Computed values

Experiment gives bulk GaP (zincblende, F-43m) a band gap of 2.25 eV (indirect). When the (110) surface of zinc-blende GaP (F-43m) (3.8 Å film) is calculated with HSE06@PBE, the calculated electronic band gap is 2.56 eV.
When GeSeS (I212121) is calculated with PBE0, the calculated electronic band gap is 3.27 eV.
When a two-dimensional (2D) nanosheet of Nb3S3Te2Se is calculated with r2SCAN meta-GGA, the calculated electronic band gap is 0.00 eV.
In experiments on bulk BAs (zincblende, F-43m), the band gap is 1.82 eV. When a two-dimensional (2D) nanosheet of BAs (boron arsenide) (Fmm2, no. 42) (1 layer) is calculated with HSE06 hybrid DFT, the calculated electronic band gap is 1.20 eV.
We ran WC on the (0001) surface of HfC (P63/mmc) (11.6 Å film) and found that its calculated electronic band gap is 0.32 eV.
In experiments on SiO2 (phase not stated), the band gap is 9.0 eV (300 K). When low cristobalite (silica) is calculated with HSE06@PBE, the calculated electronic band gap is 7.33 eV.
We ran HSE06@PBE on the (001) surface of Hf2S3O (P21) (6.6 Å film) and found that its calculated electronic band gap is 2.67 eV.
When a sheet of HfSn2SSe5 (Cm) (1 layer) is calculated with PBE+D3(BJ), the calculated electronic band gap is 0.33 eV.
We ran HSE06 hybrid DFT on a (110) film of CdO (about 8 Å thick, with Hg for the outermost Cd) and found that its calculated electronic band gap is 0.00 eV.
We ran HSE06@PBE on Hg2P3Cl (C2/c) and found that its calculated electronic band gap is 1.67 eV.
We ran PBE0@PBE on a two-dimensional (2D) nanosheet of ZnSn5O6 (Pmm2, no. 25) (2 layers) and found that its calculated electronic band gap is 2.45 eV.
Experiment gives bulk ZnSnO3 (R-3) an optical gap of 3.7 eV (at an unstated temperature, by optical absorption). We ran DFT (PBEsol) on the (001) surface of ZnSnO3 (C2/m) (15.1 Å film) and found that its calculated electronic band gap is 1.72 eV.
As measured, bulk PtCu3 (disordered fcc (A1), Fm-3m) has a band gap of 0 eV (metallic, no gap). We ran r²SCAN+rVV10 on the (010) surface of PtCu3 (C2/m) (4.1 Å film) and found that its calculated electronic band gap is 0.00 eV.
When Ga2In4P3As3 (Cm, no. 8) is calculated with r2SCAN meta-GGA, the calculated electronic band gap is 0.45 eV.
When the (100) surface of SrCdGeTe4 (P-42m) (21.0 Å film) is calculated with PBEsol+D3, the calculated electronic band gap is 0.31 eV.
When Cd0.5Zn0.5S0.5Se0.5 (wurtzite, P63mc) is measured, the band gap is 2.43 eV (film, 300 K, optical transmission). We ran HSE06@PBE on the (11-20) surface of CdZnSSe (P3m1) (4.1 Å film) and found that its calculated electronic band gap is 3.43 eV.
In the lab, InP (F-43m) shows a band gap of 1.34 eV (298 K). We ran HSE06 hybrid DFT on zinc-blende indium phosphide and found that its calculated electronic band gap is 1.30 eV.
We ran DFT (PBE) on InSc5N6 (Cmmm, no. 65) and found that its calculated electronic band gap is 0.39 eV.
We ran HSE06 hybrid DFT on a (100)-oriented surface of KGaF4 (potassium tetrafluorogallate) (I-4m2, no. 119) (7.4 Å film) (remark: doubtful: the result may owe much to the strain of another method's geometry) and found that its calculated electronic band gap is 7.35 eV.
We ran HSE06@PBE on a (0001)-oriented slab of CdSnO3 (cadmium metastannate) (about 15 Å thick (on the ordered crystal's own axes), with Zn for the outermost Cd) and found that its calculated electronic band gap is 3.22 eV.
We ran LAK on Sn2Pb3Se3S2 (Cm, no. 8) and found that its calculated electronic band gap is 0.70 eV.
Measurements on bulk Bi2Tl (P6/mmm) find a band gap of 0 eV (a metal, no gap). When Bi2Tl(11-20) surface (P6/mmm, no. 191) (11.5 Å film) is calculated with DFT (PBE), the calculated electronic band gap is 0.00 eV.
We ran DFT (PBEsol) on In2NP(110) surface (Pmc2_1, no. 26) (13.3 Å film) and found that its calculated electronic band gap is 0.49 eV.
Experimentally, HfTiO4 (orthorhombic, Pbcn) has an optical gap of 3.42 eV (film, as deposited, indirect allowed transition, XPS Hf:Ti 0.48:0.52, optical absorption). When HfTiO4 (hafnium titanate) (Pc, no. 7) is calculated with mBJ, the calculated electronic band gap is 3.76 eV.